Crystal & Symmetry & Case & Method & Remark & Result & measured \\
\hline
tetragonal magnesium hydride & - & - & r2SCAN+D3 & - & theoretical bandgap 4.40 eV & - \\
Ta2AlC MAX phase & - & - & LDA & - & volume 13.8 Å³/atom & - \\
tetragonal thallium monoselenide & I4/mcm & - & PBE & - & volume 30.4 Å³/atom & volume = 28.02 Å³/atom (diffraction) \\
indium antimonide-I & - & - & PBEsol & - & Γ-point TO mode frequency 173 cm^-1 & zone-centre TO phonon = 22.3 meV (zincblende) \\
sulvanite Cu3NbS4 & P-43m & - & HSEsol & - & volume 20.5 Å³/atom & volume = 20.80 Å³/atom (294 K, diffraction) \\
Cr3B4 & Immm & - & r2SCANh & - & local spin moment on Cr 2.08 Bohr magnetons & - \\
Li2In2GeSe6 & Cc & on the r2SCAN+rVV10 structure & DD-r2SCANH with spin-orbit coupling & - & theoretical lowest direct bandgap 2.52 eV & band gap = 2.3 eV \\
rock salt lutetium nitride & - & - & AM05 & - & volume 13.1 Å³/atom & volume = 13.53 Å³/atom (diffraction) \\
Sr(N3)2 (strontium azide) & Fddd & - & B3LYP & - & formation energy per atom -0.07 eV atom⁻¹ & formation enthalpy = 7.193 kJ/mol (thermochemical measurement) \\
orthorhombic zinc monoantimonide & Pbca & - & SCAN & - & speed of sound for longitudinal waves 3.94 km s⁻¹; shear wave velocity 2.27 km s⁻¹; Debye temperature (ΘD) 259 K & longitudinal speed of sound = 3.912 km/s (300 K, Hill average of the ultrasonic elastic constants of Balazyuk et al.), transverse speed of sound = 2.206 km/s (polycrystal, 295 K, ultrasonic pulse-echo), Debye temperature = 225 K (orthorhombic, 80 K) \\
Ga4SnS7 & Pc & - & PBEsol & - & volume 22.8 Å³/atom & volume = 22.91 Å³/atom (293 K, diffraction) \\
clathrate-I Ba4Au3Ge20 & - & - & vdW-DF2 & - & lattice parameter a 11.416 Å & a = 10.797 Å (clathrate type I, 298 K) \\
rhombohedral B4C & R-3m & - & BEEF-vdW & - & elastic stiffness c33 525 GPa; elastic stiffness c44 147 GPa; elastic stiffness c66 196 GPa & - \\
magnesite (MgCO3) & R-3c & - & HSE06 & - & theoretical bandgap 7.17 eV & - \\
KY(TeO3)2 & Pnma & - & MS2 & - & theoretical bandgap 3.24 eV & - \\
ScAlO3 perovskite & Pnma & - & MS2 & - & lattice parameter a 5.221 Å; b-axis length 7.201 Å; c-axis lattice parameter 4.927 Å & a = 5.231, b = 7.2, c = 4.936 Å (293 K, diffraction, on the paper's own axes) \\
cubic spinel cadmium chromite & - & - & RPBE & - & local spin moment on Cr 2.43 Bohr magnetons & - \\
Ba2V4Te3O18 & C2/c & - & rVV10 & - & volume 15.3 Å³/atom & volume = 15.09 Å³/atom (293 K, diffraction) \\
TmPt2 & Fd-3m & - & AM05 & - & volume 17.8 Å³/atom & volume = 17.97 Å³/atom (diffraction) \\
CrCl3 (chromium(III) chloride) & C2/m & - & PBE0 & - & lattice parameter a 6.027 Å; b-axis length 10.439 Å; c-axis lattice parameter 6.961 Å; beta 105.89 degrees & a = 5.958, b = 10.333, c = 6.11 Å (powder X-ray diffraction with Si standard, on the paper's own axes) \\
chalcopyrite copper indium diselenide & I-42d & - & HSE06+D3 & - & theoretical lowest direct bandgap 0.93 eV & band gap = 1.04 eV (chalcopyrite) \\
β-palladium hydride & - & - & optB88-vdW & - & volume 8.8 Å³/atom & volume = 8.12 Å³/atom (diffraction) \\
Heusler Ru2MnGa & Fm-3m & - & r2SCAN & - & local spin moment on Mn 3.05 Bohr magnetons & - \\
Y5Sn3 & P63/mcm & - & LDA & - & lattice parameter a 8.780 Å; c-axis lattice parameter 6.411 Å & a = 8.902, c = 6.536 Å (diffraction) \\
B2 RhGa & Pm-3m & - & LAK & - & lattice parameter a 3.045 Å & a = 3.006 Å (B2) \\
Heusler Pd2TiIn & - & - & BEEF-vdW & - & magnetic moment per atom 0.00 μ_B/atom & - \\
η-carbide-type Ti4Ni2O & - & - & BEEF-vdW & - & local spin moment on Ti 0.17 Bohr magnetons; local spin moment on Ni 0.09 Bohr magnetons & - \\
osbornite (titanium nitride) & - & - & PBEsol, harmonic, on the crystal relaxed again in that & without LO-TO splitting & highest phonon wavenumber at q = 0 (without LO–TO splitting) 535 cm^-1 & - \\
SnP2S6 & R3 & - & r2SCAN+rVV10, corrected for spin-orbit coupling & - & formation energy per atom -0.37 eV atom⁻¹ & - \\
Ba3Tb2P4S16 & Pbcn & - & HSE06+D3 & - & formation energy per atom -1.40 eV atom⁻¹ & - \\
ilmenite nickel titanate & R-3 & - & revPBE+D3 & D3 may have made this false; the highest polar mode's & Γ-point TO mode frequency 642 cm^-1 & - \\
HfAg & P4/nmm & - & r2SCAN & - & formation energy per atom -0.12 eV atom⁻¹ & - \\